Calculated properties

O on C's site next to S on C's site in 4H-SiC (P63mc) was studied in DFT-HSE06 (remark: O_C–S_C(+4) may not be converged), where its metastable (4+/3+) charge transition level above the VBM equals 1.08 eV and its metastable (4+/3+) charge transition level below the CBM equals 2.06 eV.
Within DFT-r2SCAN, Mn and Sc on each other's sites in LiMnSc4S8 (Cm) (charge: 0) is found to have an antisite pair formation energy (nearby sites) of -0.67 eV.
Within r²SCAN+rVV10, PbF4 (I4/mmm) is found to have an E$_{vac}$ − E$_{CBM}$ (monolayer) of 7.54 eV, a monolayer thickness between outermost atomic centers of 3.90 Å, a lattice strain on going from bulk to free-standing monolayer of 0.9 %, a stacking period per layer in the parent crystal of 3.86 Å and a shortest interlayer contact distance d$_{min}$ of 2.85 Å.
Within DFT-r2SCAN, the (210) cubic SrRuO$_3$ surface (terminated by half a layer of SrO over RuO$_2$) is found to have a WF of 3.3 eV. Experiment gives SrRuO3 (perovskite, Pnma) a work function of 5.2 eV.
Within r²SCAN+rVV10, the (100) surface of C8H10K2N2Zn (C2/c) (ending in half a plane of K over H) is found to have an outward relaxation of surface K atoms relative to the slab center of -1.42 Å.
Within DD-RSH-CAM, I incorporated on the Se sublattice in ScSiSe$_3$ (R$\bar{3}$, No. 148) is found to have a (+/0) charge transition level above the VBM of 2.26 eV and a (+/0) charge transition level below the CBM of 0.11 eV.
Within DFT-r2SCAN, a LaScCu₂Si₂(0001) slab (P3̄m1) (terminated by a half-occupied layer of La, with Si beneath) is found to have a WF of 2.0 eV.
Within DFT-r2SCAN, the (101) Tm$_6$Ni$_2$Ga surface (Immm, No. 71) (terminated by Ga over TmNi) is found to have a WF of 3.9 eV.
Within r²SCAN with HSE06 band edges, Tm incorporated on the K sublattice in KTaP$_2$O$_6$(P$_2$O$_7$) (P2$_1$2$_1$2$_1$, No. 19) (remark: further charges may be stable; 4f levels left out) is found to have a (2+/+) charge transition level above the VBM of 3.79 eV and a (2+/+) charge transition level below the CBM of 1.65 eV.
Within DFT-r2SCAN, the (11-1) surface of PdAu2F8 (P21/c) (ending in half a plane of F over F (out of AuF), Au (out of AuF), half a plane of F and F, from the bulk band edges) is found to have an electron affinity (EA) of 7.0 eV.
Within r²SCAN with HSE06 band edges, Al incorporated on the Zr sublattice in SrZr(PO$_4$)$_2$ (P$\bar{1}$, No. 2) (remark: further charges may be stable) is found to have a number of singly occupied orbitals in the 0 charge state of 1 and a number of singly occupied orbitals in the -1 charge state of 0.00.
C$_{20}$H$_{20}$N$_2$O$_8$Zn (P$\bar{1}$, No. 2) was studied in DFT-HSE06, where its calculated E$_g$ (1L) equals 2.85 eV.
Within DFT-r2SCAN, the (1-10) surface of BaCa(O2)2 (P-1) (ending in O over BaCaO2) is found to have a filled surface-state level above E$_v$ of 0.24 eV and a mean in-plane tensile surface stress of 1.1 N/m.
Within r²SCAN with HSE06 band edges, N on O's site in CaSc2TiO6 (R3) (site 9b at 0.02 0.33 0.12) is found to have a luminescence band width at room temperature for capture of an electron by the defect with charge 0 of 0.69 eV.
Within DFT-HSE06, interstitial Co (Co$_{\mathrm{i}}$) diffusion in orthorhombic Si$_2$N$_2$O (+1 charge state, unpaired electrons: 2) is found to have an E$_{mig}$ along [0 0 1] of 0.27 eV.
Within r²SCAN with HSE06 band edges, Sm on Tb's site in Tb3CuSiSe7 (P63) (in the growth that favours it most) is found to have an E$_{form}$ (E$_F$ at midgap) of 0.02 eV.
Within DFT-HSE06, Te incorporated on the Sb sublattice neighboring a Sb monovacancy in GaSb (remark: Te_Sb–v_Sb(0) can rearrange into a lower defect; the host may rearrange around Te_Sb–v_Sb(0); Te_Sb–v_Sb can rearrange into a lower defect) is found to have a magnetic moment (q = 0) of 0 Bohr magnetons.
Within DFT-r2SCAN, the (10$\bar{1}$) MgSc$_5$N$_6$ surface (C2/m, No. 12) (terminated by MgSc$_5$N$_6$ over MgSc$_5$N$_6$) is found to have a WF of 4.6 eV.
A Mo monovacancy in bulk Janus 3R-MoSeS (in the growth limit that most favours this defect) was studied in r²SCAN+rVV10 with HSE06 band edges (remark: further charges may be stable), where its E$_{form}$ (E$_F$ at midgap) equals 3.90 eV.
Within RPA+ on r²SCAN's orbitals, diffusion of Al-site Y via Al vacancies in AlN (-3 charge state) (remark: this method missed its lab check) is found to have a diffusion barrier in the (0 0 1) plane of 2.85 eV.
the (011) Sr$_4$Ti$_4$O$_{11}$ surface (Amm2, No. 38) (terminated by half a layer of O over Sr$_2$Ti$_2$O$_2$) was studied in DFT-r2SCAN, where its WF equals 3.0 eV.
Within r²SCAN+rVV10, a ZnMnAl₄Se₈(1 1 0) slab (P4̄) (terminated by ZnAlSe₂ (out of ZnMnAl₂Se₄), with Al₂Se₄ beneath and, on the other side, terminated by MnAlSe₂ (out of ZnMnAl₂Se₄), with Al₂Se₄ beneath) is found to have an avg. surface energy γ$_s$ of 0.75 J/m2, a filled surface-state level above E$_v$ of 0.49 eV, a surface LUMO depth below the bulk conduction band minimum of 0.29 eV and an average tensile surface stress (τ$_{11}$ + τ$_{22}$)/2 of 0.3 N/m.
Within r²SCAN with HSE06 band edges, Co_Cu in YCuW₂O₈ (P1̄) (at the chemical potential limit most favorable to the defect) (remark: further charges may be stable) is found to have an E$_{form}$ (E$_F$ at midgap) of 1.32 eV.
Within DFT-r2SCAN, In2Ge2O7 (Fd-3m) is found to have a mean atomic volume of 10 Å^3/atom. In experiments on In2Ge2O7 (C2/m), the volume is 12.73 Å³/atom (300 K, diffraction).